RbLiWO4 in I-4 / DFT (PBEsol) / cell volume per atom: 19 Å3/atom
Zr₃MoIr₂ in Cmmm / DFT (PBEsol) / near-Fermi-level density of states (DOS, window half-width ≈ 0.2 eV): 0.469 states/eV per atom / arithmetic mean of the Voigt and Reuss shear moduli: 74.64 GPa / isotropic Young's modulus in the Voigt–Reuss–Hill (VRH) scheme: 199.1 GPa / VRH Poisson's ratio: 0.334 / longitudinal sound speed in the polycrystalline material: 5.003 km/s / shear sound speed (polycrystalline): 2.499 km/s
MgCd₂O₃ in P3̄m1, (0001)-plane biaxial strain: +1.5% / r2SCAN meta-GGA / cell volume per atom: 12 Å3/atom
barium titanium oxide (BaTiO₃) in R3̄ / HSE06 hybrid DFT / calculated direct band gap: 5.288 eV [experimental value: BaTiO3 (tetragonal, P4mm): smallest direct gap = 3.05 eV (single crystal, 298 K, from k^2 extrapolation, optical absorption edge)]
Ru2Co3Ag in P4/mmm / DFT (PBEsol) (remark: doubtful) / compression modulus: 215 GPa
Mg₂PbGePAs₃ in P1 / r2SCAN+rVV10 / me*: 0.09 m₀
BAlNAs in R3m / r2SCAN meta-GGA / ΔHf: -0.2 eV atom⁻¹
Mg2HgZn5Se8 in P3m1 / r2SCAN meta-GGA / lowest Γ-point phonon frequency excluding acoustic modes (imaginary reported as negative): 17.57 cm⁻¹
Nb3Ta2Mo in Amm2 / DFT (PBEsol) / longitudinal sound speed in the polycrystalline material: 4.739 km/s / shear sound speed (polycrystalline): 1.991 km/s / Debye temperature (elastic): 260.1 K
InB₃N₃As in R3m / DFT (PBEsol) / near-Fermi-level density of states (DOS, window half-width ≈ 0.2 eV): 0.113 states/eV per atom
NiCuAl in Imm2 / DFT (PBEsol) / compression modulus: 167 GPa
WPtRu in P4/nmm / PET-OMat-S (machine-learned potential) / lowest Γ-point phonon frequency excluding acoustic modes (imaginary reported as negative): 45.94 cm⁻¹
YCrSi in P4/nmm / r2SCAN+SOC (remark: not the ground state; doubtful) / near-Fermi-level density of states (DOS, window half-width ≈ 0.2 eV): 1.110 states/eV per atom
Ba2Mn4PbGe3 in Amm2 / PET-OMat-S (machine-learned potential) (remark: doubtful: it relaxed to a cell whose proportions differ from the given one's by over 8%; without LO-TO splitting) / ω_max(Γ): 236 cm⁻¹
NaTaN₂ in I4̄2d / PET-MAD-S 1.6+D3(BJ) (machine-learned potential) / ΔHf: -1.1 eV atom⁻¹
CuPtAl₂ in Pmmm / mBEEF / cell volume per atom: 13 Å3/atom
TaAu in P4/nmm, -1.2% uniaxial strain along [100] / HSE06 hybrid DFT / lowest Γ-point phonon frequency excluding acoustic modes (imaginary reported as negative): 48.51 cm⁻¹
KNO3 in R32 / PET-MAD-S 1.6 (machine-learned potential) / cell volume per atom: 17 Å3/atom [experimental value: KNO3 (R3m): volume = 15.53 Å³/atom (298 K, diffraction)]
strontium thioaluminate (SrAl₂S₄) in I422, under biaxial strain of +1.6% in the (110) plane, other dimensions fixed / HSE06 hybrid DFT / calculated direct band gap: 4.917 eV / energy relative to the unstrained structure: 3.958 meV per atom / avg. in-plane stress (+ = tension): 1.616 GPa
VOCl2Br in C2/m / PET-OMAD-S+D3(BJ) (machine-learned potential) (remark: without LO-TO splitting) / ω_max(Γ): 417 cm⁻¹
CdZn2SSe2 in Cm / PET-OMAD-S (machine-learned potential) / ΔHf: -0.7 eV atom⁻¹
Ca₂MoO₅ in C2, pressurized to 9 GPa / HSE06 hybrid DFT / maximum first-shell Ca–neighbour separation r_max: 2.521 Å / volume strain εV: -9.314 %
Li₆AsBi in P6̄m2 / r2SCAN meta-GGA / hole effective mass mh* harmonically averaged over directions: 0.335 m₀
MoCr₅ in C2/m / PET-OMat-S (machine-learned potential) / arithmetic mean of the Voigt and Reuss shear moduli: 108.5 GPa / isotropic Young's modulus in the Voigt–Reuss–Hill (VRH) scheme: 278.0 GPa / VRH Poisson's ratio: 0.280 / longitudinal sound speed in the polycrystalline material: 6.676 km/s / shear sound speed (polycrystalline): 3.688 km/s / Debye temperature (elastic): 529.4 K
ScRuNiIn in F4̄3m / MACE-MPA-0 (machine-learned potential) / cell volume per atom: 16 Å3/atom
WV₃C₄ in Amm2 / DFT (PBEsol) / lowest Γ-point phonon frequency excluding acoustic modes (imaginary reported as negative): 101.2 cm⁻¹
Y₆InAgZn₄ in I4/mmm / PET-MAD-S 1.6 (machine-learned potential) / arithmetic mean of the Voigt and Reuss shear moduli: 31.47 GPa / isotropic Young's modulus in the Voigt–Reuss–Hill (VRH) scheme: 81.00 GPa / maximum phonon frequency at Γ (simulation cell): 171.3 cm⁻¹ / energy of mixing ΔE_mix (reference states: Y₃AgZn₂ and Y₃InZn₂, both in space group P4/mmm): -3.368 meV per atom / VRH Poisson's ratio: 0.287 / longitudinal sound speed in the polycrystalline material: 4.194 km/s
CoGa₂Se₄ in I4̄2m, (001)-plane biaxial strain: -0.75% / DFT (PBEsol) / maximum phonon frequency at Γ (simulation cell): 277.6 cm⁻¹ / largest on-site spin moment: 2.024 μ_B / energy relative to the unstrained structure: 0.587 meV per atom / avg. in-plane stress (+ = tension): -0.559 GPa
AlB₂P₃ in P3m1 / HSE06 hybrid DFT / calculated direct band gap: 2.197 eV
BaSrF₂ in R3̄m, (0001)-plane biaxial strain: +1.5% / DFT (PBEsol) / near-Fermi-level density of states (DOS, window half-width ≈ 0.2 eV): 0.280 states/eV per atom / energy relative to the unstrained structure: 2.609 meV per atom / avg. in-plane stress (+ = tension): 1.007 GPa
Ag3WO3F3 in R3 / PET-OMat-S+D3(BJ) (machine-learned potential) / c11: -16.62 GPa / c12: 85.39 GPa / c13: -9.10 GPa / c33: 40.88 GPa / c44: -11.18 GPa
MgPbS2 in P63mc / r2SCAN0 / calculated direct band gap: 3.914 eV